Simulation summary

Formula	Space group	System	expt.	Theory	Remark	Result
CoNi2Cu2	R-3m	-	-	GGA-PBEsol	-	near-Fermi-level density of states (DOS, window half-width ≈ 0.2 eV) 0.967 states/eV per atom; electron spin polarization in an energy window around EF -64.24 %; largest local magnetic moment (spin contribution) 1.646 Bohr magnetons
Li3Ag	Fm-3m	biaxial ε∥ = +0.8%, (001) plane	-	GGA-PBEsol	-	volume 16.2 Å^3/atom
Ti4V3MoN4	Pmm2	biaxial ε∥ = -1.5%, (010) plane	-	PET-MAD-S 1.6 (machine-learned potential)	-	volume 11.5 Å^3/atom
Ca3ZnCu2O6	P2/m	on the lattice of Ca3CdCu2O6	-	r²SCAN	-	near-Fermi-level density of states (DOS, window half-width ≈ 0.4 eV) 0.149 states/eV per atom
Zn3MoN4	Pmc2_1	-	Zn3MoN4 (Pmn21): volume 12.33 Å³/atom (295 K, diffraction)	WC	-	volume 12.4 Å^3/atom
Sb	Pm-3m	-	volume 31.55 Å³/atom (diffraction)	optB88-vdW	-	volume 30.4 Å^3/atom
ZrGe2SiO8	C2	-	-	rSCAN	doubtful: it includes the strain energy of another functional's geometry	E_form -2.42 eV/atom
ordered GeS0.25Se0.5Te0.25	Pm	biaxial ε∥ = +0.75%, (001) plane	-	HSE	-	theoretical min. direct gap 1.218 eV
YLuSi2O7	C2	uniaxial [010] strain of +0.75%	-	GGA-PBEsol	-	distance from Y to its farthest first-shell neighbor 2.334 Å; average transverse strain -0.237 %
InP3O9	Cc	biaxial ε∥ = -0.8%, (001) plane	-	PBE+D3(BJ)	-	conduction-band effective mass 0.64 m₀
ZnSc2O4	Fd-3m	-	-	GGA-PBEsol	-	theoretical density 4.434 g/cm^3; average nearest-neighbor distance ⟨dNN⟩ 2.039 Å; unit cell dimension a 8.693 Å; mean Sc-site bond distance (CN = 6) 2.100 Å
WMoS3Se	P3m1	-1.5% biaxial strain in the (0001) plane	-	HSEsol	-	theoretical min. direct gap 2.481 eV
Co2Ag3Cu11	P3m1	-2.4% uniaxial strain along [0001]	-	MACE-MPA-0 (machine-learned potential)	-	E(ε) − E(0) 4.195 meV per atom; uniaxial normal stress (compression negative) -4.264 GPa
GaTe	-	2D slab, strained +1% along both in-plane axes	-	GGA-PBEsol	-	lowest optical phonon frequency at Γ (imaginary shown as negative) 43.17 1/cm
Ru2CoCu	Pmmm	-3% biaxial strain in the (001) plane	-	GGA-PBEsol	doubtful	near-Fermi-level density of states (DOS, window half-width ≈ 0.2 eV) 1.380 states/eV per atom; Fermi-surface average of vF 2.981 10⁵ m/s; E(ε) − E(0) 25.96 meV per atom; mean in-plane stress σ∥ (positive = tensile) -11.36 GPa
FeGa2	P4/mmm	-	-	MACE-MPA-0 (machine-learned potential)	-	volume 14.8 Å^3/atom
ordered Cs2Sn0.5Ge0.5Br6	R-3m	sheared by +2.25% between the [1-100] and [0001] axes	-	HSE06@PBE	-	theoretical min. direct gap 2.005 eV
Na2CoSnO4	C2/m	-	-	GGA-PBE	-	theoretical energy gap 0.33 eV
NbAsBr	P3m1	-	-	PBE+D3(BJ)	-	E_form -0.45 eV/atom
CdIn2SiO6	P-6m2	-	-	SevenNet-l3i5 (machine-learned potential)	-	E_form -1.50 eV/atom
ordered In0.75Ga0.25P	Amm2	biaxial ε∥ = -1.5%, (001) plane	-	PET-MAD-S 1.6 (machine-learned potential)	-	E(ε) − E(0) 3.210 meV per atom; mean in-plane stress σ∥ (positive = tensile) -1.432 GPa
wurtzite ZnS	-	-	volume 19.81 Å³/atom (diffraction)	GGA-PBEsol	-	volume 19.2 Å^3/atom
rock-salt HfN	Fm-3m	-	shear modulus 174 GPa (rock salt), Young's modulus 464 GPa (NaCl type), C11 679 GPa (295 K, neutron scattering), C12 119 GPa (295 K, neutron scattering)	DFT-LDA	-	near-Fermi-level density of states (DOS, window half-width ≈ 0.2 eV) 0.296 states/eV per atom; Fermi-surface average of vF 11.13 10⁵ m/s; G_VRH 178.3 GPa; Young's modulus E in the Hill approximation 447.3 GPa; elastic stiffness constant C11 680.3 GPa; elastic stiffness constant C12 114.7 GPa
ordered Sn0.5Ge0.5Pb3	P-42m	-	-	TPSS	-	theoretical energy gap 0.00 eV